{"compound": "indium(III) nitride", "space_group": "F-43m", "system": "(110) surface, 3.5 Å film", "method": "GGA-PBE", "ionization energy [eV]": 5.32}
{"compound": "NiPdGeSi", "space_group": "Pmc2₁", "method": "MACE-MPA-0 (machine-learned potential)", "lowest optical-branch frequency at the BZ center (negative for an imaginary mode) [cm-1]": 104.4}
{"compound": "mercuric telluride", "space_group": "P3₂21", "measured": "HgTe (F-43m): volume 33.85 Å³/atom (diffraction)", "method": "GGA-PBE", "average volume per atom [Å3/atom]": 34.1}
{"compound": "VNbTa₂N₄", "space_group": "Cm", "system": "neutral vanadium on the Ta site (site 1 of 2), 24-atom cell, from the pure elements", "method": "MACE-MPA-0 (machine-learned potential)", "defect formation energy [eV]": 0.54}
{"compound": "Ti₂Ca₄SiGeO₁₂", "space_group": "I4/mmm", "method": "rigid-ion Morse (force field)", "average volume per atom [Å3/atom]": 10.7}
{"compound": "LiLaTiO4", "space_group": "P4/nmm", "system": "(100) surface, 9.4 Å film", "method": "DFT-LDA", "electron affinity [eV]": 3.17}
{"compound": "Sn₂CdMgO₆", "space_group": "R3", "method": "MACE-MPA-0 (machine-learned potential)", "heat of formation [eV atom⁻¹]": -1.91}
{"compound": "ordered Mg₀.₅Zn₀.₅Te", "space_group": "P3m1", "system": "(11-20) surface, 4.5 Å film", "method": "GGA-PBE", "surface energy per unit area [J/m2]": 0.20}